Simulation summary

Ga2Al2Te5Se (Cm) by rVV10 -> formation energy from the elements -0.36 eV/atom
AlNbO4 (I-4m2) by PBEsol (remark: doubtful: it relaxed to a cell whose proportions differ from the given one's by over 8%) -> atomic volume 11.4 Å³ per atom
SnGeSi4 (I-4m2), -0.75% biaxial strain parallel to (001) by GFN1-xTB (tight binding) -> energy relative to the unstrained structure 0.855 meV/atom, average in-plane normal stress (+ tensile, − compressive) -0.776 GPa
TiO2 (Ibam) by PBEsol -> lowest ω_opt(Γ) (< 0 if imaginary) 20.02 cm^-1, mean clamped-ion dielectric constant 3.537, static refractive index n(0) averaged over directions 1.881 [experiment: TiO2 (anatase, I41/amd): refractive index 2.55 (visible); TiO2 (rutile, P42/mnm): electronic permittivity 7.37 (weighted mean over directions)]
HfPdGe (F-43m) by AM05 -> second-order elastic constant C44 81.24 GPa, isotropic Poisson ratio (VRH) 0.322, longitudinal sound velocity vl (polycrystalline) 4.655 km/s, polycrystalline shear wave velocity 2.386 km/s, Debye temperature ΘD from the average sound velocity 301.0 K
LaAgCdSb2 (P3m1), 3 GPa by PET-OMat-S+D3(BJ) (machine-learned potential) (remark: without LO-TO splitting) -> highest-frequency Γ mode without LO–TO splitting 158 cm^-1
ordered PtS0.75Se1.25 (P3m1), +1% biaxial strain parallel to (0001) by r2SCAN+D3(BJ) -> lowest ω_opt(Γ) (< 0 if imaginary) 24.55 cm^-1
Ca2YGa3 (P4/mmm) by PET-MAD-S 1.6 (machine-learned potential) -> atomic volume 23.7 Å³ per atom
MnP-type WP (Pnma), +1% biaxial strain in the (010) plane by r2SCAN (remark: without LO-TO splitting) -> highest-frequency Γ mode without LO–TO splitting 415 cm^-1
LaLiSTe (R-3m) by SevenNet-0 (machine-learned potential) -> atomic volume 27.7 Å³ per atom
Hf4ZrRh (P4/mmm) by PET-OMat-S (machine-learned potential) (remark: without LO-TO splitting) -> highest-frequency Γ mode without LO–TO splitting 150 cm^-1
RhCu3 (I4/mmm) by vdW-DF2 -> near-Fermi-level density of states (DOS, window half-width ≈ 0.2 eV) 0.726 states/eV per atom, avg. Fermi velocity vF 1.934 10⁵ m/s
ScVO4 (I41/a), lattice fixed to that of LuVO4 by r2SCAN+SOC -> calculated min. direct gap 2.749 eV [experiment: unstrained ScVO4 (I41/amd): optical gap 3.49 eV (77 K, lowest band of the luminescence excitation spectrum)]
SrPdZnGa (R3m) by r2SCAN -> phonon-limited in-plane resistivity ρab at 300 K 19.07 μΩ-cm, phonon contribution to the c-axis resistivity at 300 K 123.1 μΩ-cm, λe-ph 0.569, electron mean free path (EMFP) at 300 K 8.528 nm
Y2ScInN4 (Cmmm), -2.4% biaxial strain in the (001) plane by r2SCAN (remark: doubtful) -> mean clamped-ion dielectric constant 8.494, static refractive index n(0) averaged over directions 2.914
La4CuAu2Ge (Pmm2) by MACE-MPA-0 (machine-learned potential) -> shear modulus (VRH average) 13.51 GPa, Young's modulus (Voigt–Reuss–Hill average) 37.17 GPa, largest normal-mode wavenumber at the simulation cell's Brillouin-zone center 129.9 cm^-1, excess enthalpy over a mechanical mixture of Pmm2 La4Au3Ge and Pmm2 La4Cu3Ge 5.168 meV/atom, isotropic Poisson ratio (VRH) 0.376, longitudinal sound velocity vl (polycrystalline) 2.876 km/s
BaZnCu2 (C2/m) by LDA (remark: doubtful) -> near-Fermi-level density of states (DOS, window half-width ≈ 0.4 eV) 0.501 states/eV per atom
BeCd2O3 (Imm2) by r2SCAN -> lowest ω_opt(Γ) (< 0 if imaginary) 66.31 cm^-1
Al2In2PAsSb2 (Fmm2) by HISS -> calculated min. direct gap 1.206 eV
CaIr2Ge2 (Fmmm) by LDA -> atomic volume 17.3 Å³ per atom
AgHg2AlS4 (I-42m) by r2SCAN+D4 -> calculated min. direct gap 0.940 eV
Ti2HfMoC4 (P2/m) by r2SCAN-L (remark: doubtful: it includes the strain energy of another functional's geometry) -> formation energy from the elements -0.78 eV/atom
AlGaSe5 (I-4) by PBEsol -> lowest ω_opt(Γ) (< 0 if imaginary) 83.98 cm^-1, mean clamped-ion dielectric constant 10.81, static refractive index n(0) averaged over directions 3.287, optical birefringence (extraordinary minus ordinary) -0.712
YAlF6 (Fm-3m) by PBEsol -> formation energy from the elements -3.85 eV/atom
InAsO4 (I41/a) by r2SCAN+rVV10 -> effective mass of electrons 0.23 m_e
MgGeTeO6 (P312) by r2SCAN -> lowest ω_opt(Γ) (< 0 if imaginary) 155.5 cm^-1, mean clamped-ion dielectric constant 3.464, static refractive index n(0) averaged over directions 1.861, optical birefringence (extraordinary minus ordinary) -0.192
Be2Hg2ZnS5 (I-4m2) by MACE-MPA-0 (machine-learned potential) -> second-order elastic constant C44 36.19 GPa, isotropic Poisson ratio (VRH) 0.310, longitudinal sound velocity vl (polycrystalline) 4.424 km/s, polycrystalline shear wave velocity 2.322 km/s, Debye temperature ΘD from the average sound velocity 285.0 K
Ca2CuZn6 (P-3m1) by PBEsol -> lowest ω_opt(Γ) (< 0 if imaginary) 78.33 cm^-1, phonon-limited in-plane resistivity ρab at 300 K 22.47 μΩ-cm, phonon contribution to the c-axis resistivity at 300 K 26.11 μΩ-cm, λe-ph 0.627, electron mean free path (EMFP) at 300 K 5.599 nm
InCdBiBr6 (P312) by rev-vdW-DF2 (remark: doubtful: it includes the strain energy of another functional's geometry) -> formation energy from the elements -0.97 eV/atom
IrPtSi (F-43m) by BLYP -> atomic volume 16.0 Å³ per atom
ordered Ge0.125Si0.875 (Pmm2) by r2SCAN -> atomic volume 20.4 Å³ per atom
La6Sb2Se3S (C2) by HSEsol -> near-Fermi-level density of states (DOS, window half-width ≈ 0.4 eV) 0.397 states/eV per atom